Calculations on neutral antisite Co on the Ga sublattice (12-fold site) in tetragonal TiCoGa₅ [P4/mmm, No. 123] (28-atom cell) with DFT (PBE) yield an average outward movement of the atoms coordinating the defect site of -0.072 Å and a largest host-atom relaxation distance of 0.178 Å.
With DFT-LDA, we obtain for a sheet of InSbTe3 a calculated E_gap of 0.3 eV.
With PBE+D3(BJ), we obtain for a sheet of BN an average in-plane Young's modulus of the sheet of 276.5 N/m.
With r2SCAN meta-GGA, we obtain for a (110)-oriented surface of orthorhombic Li₂SiO₃ (lithium metasilicate) [Cmc2₁, No. 36] (9.3 Å film) a CBM depth below vacuum of 1.1 eV.
Calculations on Ta replacing Mo in orthorhombic Nb₂WMoS₈ [Pmm2, No. 25] (1 in 4) with GFN1-xTB (tight binding) yield a density of states N(E) averaged over approximately EF ± 0.4 eV of 0.588 states/eV per atom.
With DFT (PBEsol), we obtain for a neutral Al vacancy in hcp Al [P63/mmc] (36-atom cell) an average outward movement of the atoms coordinating the defect site of -0.029 Å and a largest host-atom relaxation distance of 0.038 Å.
Calculations on In substituting for Ti in TiPtS4 [P-3m1] (1 in 4) with PBE+D3(BJ) yield a lattice parameter a of 3.539 Å, a length of lattice vector c of 10.13 Å, a mean dopant–neighbour distance over the 6 closest atoms of 2.585 Å and a relative change in mean atomic volume of 0.637 %.
With DFT (PBEsol), we obtain for a (100)-oriented surface of orthorhombic B₃NP₂ [Imm2, No. 44] (7.5 Å film) a calculated Eg (direct) of 1.107 eV.
With PBE+D3(BJ), we obtain for trigonal IrAsI [P3m1, No. 156] an elastic stiffness constant C13 of 39.54 GPa, an elastic stiffness constant C33 of 68.75 GPa, an elastic stiffness constant C44 of 21.01 GPa and a VRH Poisson's ratio of 0.305.
Calculations on a (100)-oriented surface of tetragonal Ga₂InPAs₂ [I4̄m2, No. 119] (6.1 Å film) with PBE+D3(BJ) (remark: doubtful: the gap is so narrow that the bands may be crossed or inverted) yield a calculated E_gap of 0.1 eV.
With PBEsol+D3(BJ), we obtain for an ultrathin sheet of rhombohedral BiSbSeTe₂ [R3m, No. 160] (1 layer) a me* of 0.10 m_e.
Calculations on orthorhombic AlGaPAs [Pmc2₁, No. 26] with DFT (PBEsol) (remark: doubtful) yield an average high-frequency dielectric constant of 10.27 and a directionally averaged long-wavelength refractive index of 3.204.
With DFT-LDA, we obtain for the (10-10) surface of wurtzite InAs [P63mc] (7.5 Å film) an ionization energy of 5.2 eV. Experiment gives InAs (F-43m) an ionisation energy of 5.3 eV (photoemission threshold).
Calculations on the (010) surface of Pb5SSe4 [Immm] (9.3 Å film) with DFT (PBE) yield an E_surf of 0.2 J/m².
Calculations on P substituting for Se (site 3 of 3) in a sheet of W2MoS3Se3 (16.7% P) with DFT (PBE) (remark: doubtful: the moment doesn't fit the electron count, so bands are partly filled on this k-mesh) yield a calculated largest energy gap near the Fermi level of 1.585 eV and a calculated electronic gap between occupied and empty levels of 0.000 eV.
Calculations on monoclinic Ga₆Sb₄AsP [Cm, No. 8] with r2SCAN meta-GGA yield a hole effective mass mh* harmonically averaged over directions of 0.080 m_e and a mixing enthalpy with respect to Imm2 Ga₃Sb₂As and Imm2 Ga₃Sb₂P of 0.510 meV/atom.
With SCAN, we obtain for Al2Ti [Fm-3m] (remark: doubtful: it includes the strain energy of another functional's geometry) a ΔHf of 0.3 eV/atom.
With PET-OMAD-S (machine-learned potential), we obtain for tetragonal Te₅Se₃ [I4/mmm, No. 139] (remark: doubtful: the cell and its end members may not have kept one structure) an alloy formation energy referenced to the Cmmm phases of tellurium and selenium of -8.029 meV/atom.
With r2SCAN+D3(BJ), we obtain for beta-indium monoselenide a volume of 30 Å3/atom.
With DFT (PBEsol), we obtain for LiAgTa2Te6 [C2/m] a modulus of rigidity (Hill average) of 28.45 GPa and an E_Hill of 72.65 GPa.
Calculations on a (112̄0)-oriented surface of trigonal LaYO₃ (lanthanum yttrium oxide) [P3̄m1, No. 164] (7.5 Å film) with PBE+rVV10L yield a calculated Eg (direct) of 2.683 eV.
Calculations on the (11-20) surface of CuZn [R-3m] (7.9 Å film) with DFT (PBEsol) yield an E_surf of 1.5 J/m².
Calculations on a neutral Sb-site vacancy (next to 2 Al and 2 Ga) in monoclinic Ga₂AlSb₃ [Cm, No. 8] (30-atom cell, from the pure elements) with r2SCAN meta-GGA (remark: doubtful) yield an E_f of 3.5 eV.
Calculations on WVO4 [Cmmm] with DFT-LDA (remark: without LO-TO splitting) yield an ω_max(Γ) of 746 1/cm.
With DFT (PBE), we obtain for triclinic HfZr₃O₄S₂Te₂ [P1, No. 1] a hole effective mass mh* harmonically averaged over directions of 0.619 m_e.
Calculations on orthorhombic WHf₃Se₈ [Pmm2, No. 25] with r2SCAN+rVV10 yield a density of states N(E) averaged over approximately EF ± 0.4 eV of 0.328 states/eV per atom.
With DFT (PBEsol), we obtain for a (001)-oriented surface of cubic Fe (iron) [Fm3̄m, No. 225] (9.1 Å film) (remark: doubtful) a workfunction of 4.9 eV. Experimentally, Fe (Im-3m) has a work function of 4.67 eV ((001) face).
With DFT (PBEsol), we obtain for a (010)-oriented surface of orthorhombic PdNiGeSi [Pmc2₁, No. 26] (5.9 Å film) a workfunction of 4.3 eV.
With PBE0@PBE, we obtain for trigonal ordered Mg₀.₅Zn₀.₅O [P3m1, No. 156] a calculated largest energy gap near the Fermi level of 4.354 eV and a calculated electronic gap between occupied and empty levels of 4.354 eV. In experiments on Mg0.5Zn0.5O (alloy), the band gap is 4.5 eV (film, metastable solid solution).
Calculations on a neutral Sn-site vacancy in trigonal TiSnSe₄ [P3̄m1, No. 164] (24-atom cell, from the pure elements) with SevenNet-l3i5 (machine-learned potential) (remark: doubtful: it includes the strain energy of another functional's geometry) yield an E_f of 2.2 eV.
With DFT (PBE), we obtain for Mo replacing Ta (next to 6 Si, 2 Ta and 4 W) in orthorhombic Ta₂WTiSi₄ [Pmm2, No. 25] (1 in 8) a lattice parameter a of 3.003 Å, a unit cell dimension b of 7.936 Å, a length of lattice vector c of 5.186 Å, a mean dopant–neighbour distance over the 12 closest atoms of 2.781 Å and a relative change in mean atomic volume of -0.382 %.
Calculations on a neutral S-site vacancy (4-fold site) in orthorhombic Mo₂SBr₂ [Cmcm, No. 63] (30-atom cell) with HSE06@PBE yield a calculated largest energy gap near the Fermi level of 1.801 eV and a calculated electronic gap between occupied and empty levels of 1.801 eV. Experimentally, undoped Mo2SBr2 (Cmcm) has a band gap of 1.64 eV (292 K, scanning tunnelling spectroscopy).